When tetragonal aluminium antimonide (AlSb) in P42/mnm is calculated with DFT-PBEsol, the atomic volume is 30.7 Å³ per atom. In the lab, AlSb (F-43m) shows a volume of 28.86 Å³/atom (diffraction).

When orthorhombic Ti2Rh5Si in Pbam is calculated with SCAN, the electronic density of states near the Fermi level (within about 0.4 eV) is 0.378 states/eV per atom.

When the (010) orthorhombic Sc6Zn5Sn surface in Cmmm (7.1 Å thick) is calculated with DFT-PBEsol, the work function is 3.88 eV.

We ran DFT (r2SCAN) on Ca2HfIr3 in P63/mmc and found that its electronic density of states near the Fermi level (within about 0.4 eV) is 0.598 states/eV per atom.